Formula; Space group; Case; Functional; Result; experiment
yttrium manganese boride Y3MnB7; Cmcm; -; GGA-PBE; maximum spin magnetic moment on a single atom 0.290 Bohr magnetons; -
NiIBr; -; sheet, +1% biaxial strain in its plane; GGA-PBE; "maximum spin magnetic moment on a single atom 1.342 Bohr magnetons; E_strained − E_unstrained 1.489 meV per atom; average in-plane stress σ2D (+ tensile, − compressive) 0.538 N/m"; -
BaMnAsCl; Cm; -; HSE; maximum spin magnetic moment on a single atom 4.411 Bohr magnetons; -
FeCo2NiB4; Pm; at 16 GPa; r²SCAN; maximum spin magnetic moment on a single atom 1.176 Bohr magnetons; -
MnO2 (manganese dioxide); P42nm; +3% equibiaxial strain in (001); GGA-PBE; "maximum spin magnetic moment on a single atom 2.248 Bohr magnetons; E_strained − E_unstrained 18.25 meV per atom; mean in-plane stress (negative in compression) 9.868 GPa"; unstrained MnO2 (P42/mnm): ordered moment 2.34 μB (for Mn)
PaBr4 (protactinium tetrabromide); I41/amd; -; DFT-LDA; maximum spin magnetic moment on a single atom 0.997 Bohr magnetons; -
manganese cadmium zinc oxide Mn9CdZn2O16; C2; -; PBE+U; maximum spin magnetic moment on a single atom 4.550 Bohr magnetons; -
Cr9FeB6; I4/m; -; GGA-PBE; maximum spin magnetic moment on a single atom 1.020 Bohr magnetons; -
GdS; Fm-3m; +3% biaxial strain in the (11-20) plane, other dimensions held; GGA-PBEsol; "maximum spin magnetic moment on a single atom 6.716 Bohr magnetons; E_strained − E_unstrained 23.65 meV per atom; mean in-plane stress (negative in compression) 5.735 GPa"; -
Gd2O2S (gadox); P-3m1; using the Lu2O2S cell parameters; GGA-PBEsol; maximum spin magnetic moment on a single atom 6.767 Bohr magnetons; unstrained Gd2O2S (P-3m1): ordered moment 6.78 μB (powder, for Gd, 1.8 K, magnetisation plateau above 12 T)
strontium chromium oxide Sr4Cr2O7; Cmce; -; PBE+U; maximum spin magnetic moment on a single atom 2.900 Bohr magnetons; -
MnPS3 (manganese phosphorus trisulfide); C2/m; uniaxial [100] strain of -4.5%, laterally clamped; rev-vdW-DF2; "maximum spin magnetic moment on a single atom 4.099 Bohr magnetons; E_strained − E_unstrained 14.03 meV per atom; longitudinal stress in uniaxial tension (+) or compression (−) -5.033 GPa"; unstrained MnPS3 (monoclinic layered, antiferromagnetic, C2/m): ordered moment 4.43 μB (for Mn, neutron powder diffraction)